According to r2SCAN, Pt5Ge2 (C2/c) has a calculated density of 16.40 g cm⁻³, an energy above the lowest-energy combination of other phases of 3 meV/atom, an energy of cohesion of 5.53 eV atom⁻¹ and a density of states at the Fermi level of 0.47 per eV per atom.
According to Boltzmann equation in the hybrid HSE06, with In's mass set to 45, trigonal InAlF6 (P312) (temperature: 300, mass of: In, mass: 45.0) has a relative coherence contribution to the lattice thermal conductivity at 300 K (BTE, HSE06, mass of one element modified) of 3.16 %, a Γ_4ph/Γ_total of heat-carrying modes (300 K, BTE, HSE06, modified mass for one element) of 10.7 %, a κL-weighted median phonon MFP at 300 K (HSE06 BTE, one element's atomic mass modified) of 36.6 nm, an a-axis lattice thermal conductivity at 300 K (BTE, HSE06, atomic mass of one element modified) of 8.67 W m⁻¹ K⁻¹, a κL along b at 300 K (BTE, HSE06, one element's mass modified) of 8.67 W m⁻¹ K⁻¹ and a HSE06 phonon thermal conductivity in the c direction at 300 K from the Boltzmann transport equation with the mass of one atomic species changed of 14.59 W m⁻¹ K⁻¹.
At the r²SCAN, harmonic level, Sc2MoB5 (Cmcm) shows a lowest zone-center optical phonon frequency from r2SCAN (imaginary modes shown as negative) of 126 cm⁻¹, a maximum Γ-point phonon frequency ω_max (r²SCAN, no non-analytic term correction) of 819 cm⁻¹, a minimum r2SCAN phonon frequency at cell-doubling zone-boundary points (negative if imaginary) of -31 cm⁻¹, a r2SCAN most negative phonon frequency (0 if no imaginary modes) of -31 cm⁻¹ and a highest phonon frequency calculated with r2SCAN of 821 cm⁻¹.
At the HSE06 level, orthorhombic In2SnO5 (Pnma) shows a theoretical Eg (direct) of 2.71 eV and a calculated density of 7.11 g cm⁻³.
According to r2SCAN, orthorhombic MoRuB4(101) surface (Pmmn) has a surface energy γ of 2.81 J/m2.
At the r²SCAN, from the optical spectrum level, cubic Th4CN3 (Pm-3m) shows a free-carrier plasma energy of 5.38 eV.
According to r2SCAN, monoclinic CaAg11Al (C2/m) has an electrical resistivity at 300 K of 10.1 μΩ·cm.
According to Boltzmann equation in PET-OMat, on a structure that the potential relaxed and DFT didn't, rhombohedral NiMnAl2O6 (R3) (temperature: 300) has an off-diagonal share of the lattice thermal conductivity at 300 K in an MLIP-based BTE calculation of 2.00 %, a four-phonon scattering rate normalized to the total rate for heat-carrying phonons at 300 K (BTE with MLP force constants) of 2.0 %, a mean free path above which phonons carry half of the heat at 300 K (Boltzmann transport, machine-learned potential) of 60.0 nm, a lattice thermal conductivity along the a axis at 300 K from the Boltzmann transport equation with a machine learning interatomic potential of 16.10 W m⁻¹ K⁻¹, a b-axis lattice thermal conductivity at 300 K (machine-learned interatomic potential, phonon BTE) of 16.10 W m⁻¹ K⁻¹ and a lattice thermal conductivity along [001] at 300 K obtained by solving the BTE with MLIP force constants of 18.21 W m⁻¹ K⁻¹.
According to an independent-particle absorption spectrum (r²SCAN, shifted to HSE06's gap), Na5CuSb2 (Pmma) has a theoretical absorption onset offset E_onset − Eg of 0.13 eV, a Δn at 589 nm of 0.651 and an index of refraction at 589 nm of 3.64.
At the r2SCAN level, MnTiN2 (P2/c) shows a cell volume per atom of 10.0 A^3/atom.
At the HSE06 level, rhombohedral As2Se2S (R-3m) shows a theoretical Eg (direct) of 0.86 eV and a theoretical SOC-corrected band gap of 0.79 eV. Experiment gives As2Se2S (amorphous) an optical gap of 1.94 eV.
According to derived from HSE06 and from r²SCAN's bands fitted to HSE06's (with spin-orbit coupling), tetragonal GaSnSbO6 (P42nm) (temperature: 300, bands: hse06, carriers: electrons, doping: 19) has a theoretical SOC-corrected band gap of 3.03 eV.
At the vdW-DF-cx level, orthorhombic Tl2SiTe3 (Pnma) shows a magnetic moment per atom of 0.00 Bohr magnetons per atom.
According to r2SCAN, tetragonal Sc2MgIr2Sb2 (P-4m2) has a formation enthalpy of -0.81 eV atom⁻¹.
According to r2SCAN, monoclinic LiAlSiTe4(001) surface (Pm) has a surface energy γ of 0.19 J/m2.
According to r²SCAN+rVV10, for the best-conducting or the mean polarisation, Bi7Te (P-3m1) has a lowest plasmon energy for the most conductive or the average polarisation of 14.13 eV.
At the r²SCAN+rVV10 level, tetragonal AgInSnSe4(121) surface (I-4) (remark: may be polar) shows a surface energy γ of 0.59 J/m2.
At the r²SCAN+rVV10 level, orthorhombic La2BiO2 (Ibam) shows a calculated density of 7.34 g cm⁻³ and an energy of cohesion of 6.29 eV atom⁻¹.
According to r²SCAN+rVV10, AlSb (P-421m) has a cell volume per atom of 30.6 A^3/atom. Experimentally, AlSb (F-43m) has a volume of 28.86 Å³/atom (diffraction).
According to r2SCAN, monoclinic TiAl5(001) surface (P2/m) has a work function φ of 4.34 eV.
According to r2SCAN, Li2MgTiO4 (Pc) has a max. k_t² of 24.0 %, a largest d33 over all crystal orientations of 32.8 pC/N, a maximum longitudinal piezoelectric stress coefficient of 1.34 C m⁻², a largest transverse piezoelectric stress coefficient e31,f of a film clamped in plane of 1.38 C m⁻², a maximum piezoelectric voltage constant g33 of 272.0 mV m/N and a (e31,f²/ε)_max of 21.3 GPa.
At the AMSET without the carriers' screening of phonons (r²SCAN's bands fitted to HSE06's, with spin-orbit coupling) level, NaSbTeSe (R3m) (temperature: 900, bands: hse06, carriers: holes, doping: 19) shows an AMSET thermopower at 900 K for 10¹⁹ cm⁻³ hole doping of 590 μV/K, a (S²σ)_max for hole doping (AMSET, T = 900 K) of 26.8 μW/(cm K²), an AMSET best-axis power factor S²σ at optimal hole doping at 900 K of 33.8 μW/(cm K²), a ratio of the maximum p-type power factor along the best axis to the worst-axis power factor at the same carrier concentration (AMSET, 900 K) of 2.6 and a peak p-type ZT at 900 K with an assumed lattice thermal conductivity of 1.40.
At the r²SCAN+rVV10 level, Ba2LaAg5Se6 (C2/m) shows a bulk modulus K of 51 GPa.
At the r2SCAN level, orthorhombic Mn4FeCoAs4 (I222) shows a cell volume per atom of 19.1 A^3/atom.